r2SCAN+SOC run on tetragonal intermetallic BaLaAu₄ in I4̄m2, no. 119, Zn_Au (site 1 of 2), substituted fraction x = 1/20 (remark: doubtful: it includes the strain energy of another functional's geometry) finished: substitution energy = 0.24 eV
HSE06 run on hexagonal intermetallic IrAl₃ in P6₃/mmc, no. 194, Pb_Al (3-fold site), x_Pb = 1.85% finished: near-Fermi-level density of states (DOS, window half-width ≈ 0.4 eV) = 0.133 states/eV per atom
r2SCAN run on orthorhombic Cs₂HgClBr₃ in Immm, no. 71, (100) surface, 10.9 Å thin film finished: conduction band minimum below the vacuum level = 3.82 eV
PBEsol run on hexagonal SrCaNI in P6₃mc, no. 186, V_I⁰, 32 atoms per supercell, pure elements as reference finished: formation enthalpy = 3.40 eV
LDA run on tetragonal BaCaSb (barium calcium antimonide) in P4/nmm, no. 129, (100) surface, 9.9 Å thin film finished: near-Fermi-level density of states (DOS, window half-width ≈ 0.2 eV) = 1.186 states/eV per atom
HSE06 run on monoclinic intermetallic TiNbWAl₉ in Cm, no. 8, V_Al⁰ (next to 8 Al, 3 Nb and 1 Ti), calculated in a cell of 36 atoms finished: near-Fermi-level density of states (DOS, window half-width ≈ 0.4 eV) = 0.261 states/eV per atom
PBEsol run on hexagonal Fe₃Al₂Ge (iron aluminum germanide) in P6₃/mmc, no. 194, Cu_Fe, substituted fraction x = 1/18 finished: substitution energy = 0.38 eV
vdW-DF-cx run on cubic intermetallic MgRhCuSn in F4̄3m, no. 216 finished: near-Fermi-level density of states (DOS, window half-width ≈ 0.2 eV) = 0.406 states/eV per atom, ⟨vF⟩ = 8.027 10⁵ m/s
AM05 run on tetragonal intermetallic Mg₃La₄Y in P4/mmm, no. 123 finished: near-Fermi-level density of states (DOS, window half-width ≈ 0.4 eV) = 1.205 states/eV per atom
MVS run on hexagonal Ti₄C₂SbP in P6̄m2, no. 187 finished: near-Fermi-level density of states (DOS, window half-width ≈ 0.2 eV) = 0.471 states/eV per atom
AM05 run on wurtzite MgSe, Rh_Mg, substituted fraction x = 1/24 (remark: doubtful: it includes the strain energy of another functional's geometry) finished: substitution energy = 4.21 eV
HSE06+D3(BJ) run on Ga4Se3S in Pmn21, neutral S vacancy, 32-atom cell finished: calculated largest Eg near the Fermi energy = 0.827 eV, calculated E_gap (HOMO-LUMO) = 0.827 eV
PBEsol run on trigonal Al₅BN₃As₃ in P3m1, no. 156, C_N (site 1 of 3), substituted fraction x = 1/12 (remark: doubtful) finished: substitution energy = 1.36 eV
PBEsol run on UFeSi in Pnma finished: atomic volume = 14.8 Å³ per atom [experiment: volume 16.23 Å³/atom (diffraction)]
SevenNet-0 (machine-learned potential) run on AgGa4Al3 in C2/m, (010) surface, 4.3 Å film finished: surface energy = 0.60 J m-2
SG4 run on monoclinic intermetallic Pd₂AuSn₄ in C2/m, no. 12, (110) surface, 11.2 Å thin film finished: near-Fermi-level density of states (DOS, window half-width ≈ 0.2 eV) = 0.418 states/eV per atom